First-principles data

According to rSCAN, the Va_F[0] defect (next to 6 F and 3 Y) in trigonal YF3 (space group P-3c1, #165) (24-atom host supercell, F-rich regime) (remark: doubtful: it includes the strain energy of another functional's geometry) has a formation enthalpy of 6.7 eV.
At the DFT-r2SCAN level, orthorhombic HfZr2 (space group Cmcm, #63) shows an E_f of 0.0 eV atom⁻¹.
According to PET-OMat-S (machine-learned potential), the Ni_Fe[0] defect (next to 2 Co, 4 Fe, 5 Ni and 1 Pd) in monoclinic Fe6Co2PdNi3 (space group P2/m, #10) (24-atom host supercell, chemical potentials taken from the elemental phases) has a formation enthalpy of -0.1 eV.
According to DFT-r2SCAN, a neutral Ga-on-In antisite in In2GaBSb4 (space group Pmm2) (32-atom cell, from the pure elements) has a formation enthalpy of -0.1 eV.
At the DFT-r2SCAN level, the Zn_Ga[0] defect (site 1 of 3) in tetragonal Ca2Cu3ZnGa4 (space group P-4m2, #115) (30-atom supercell) shows an average nearest-neighbor outward relaxation at the defect site of 0.005 Å and a maximum displacement of a host atom from its unrelaxed position of 0.112 Å.
According to DFT-r2SCAN, Pb substituting for Mg (14-fold site) in Ba4Mg3Ag (space group P4/mmm) (1 in 12) (remark: doubtful) has a substitution energy of -1.5 eV.
At the DFT-PBEsol level, the Va_O[0] defect in orthorhombic LiMnO2 (space group Fddd, #70) (32-atom host supercell, chemical potentials taken from the elemental phases) shows a formation enthalpy of 4.1 eV.
According to BLYP, the H_i[0] defect in rhombohedral Ca2Ir3Si (space group R-3m, #166) (24-atom supercell) has a N(E) within ~0.4 eV of EF of 0.565 states/eV per atom.
According to DFT-HSE06, the Li_Ti defect (3-fold site) in epsilon-TiO (1 of 18 replaced) has a N(E) within ~0.4 eV of EF of 0.168 states/eV per atom.
According to DFT-PBEsol, a (100)-oriented slab of ZrRu2Si2 (~8 Å thick, indexed on the ordered crystal's axes) has a N(E) within ~0.2 eV of EF of 0.631 states/eV per atom.
At the DFT (LDA) level, MoTe2 (space group P21/m) (remark: doubtful: it includes the strain energy of another functional's geometry) shows an E_f of -0.3 eV atom⁻¹. In experiments on it, the formation enthalpy is -84 kJ/mol (powder, 298.15 K, quoted from O'Hare and Hope).
At the vdW-DF2 level, the B_i[0] defect in trigonal Ti3ZnCN (space group P-3m1, #164) (48-atom supercell) shows a N(E) within ~0.4 eV of EF of 0.482 states/eV per atom.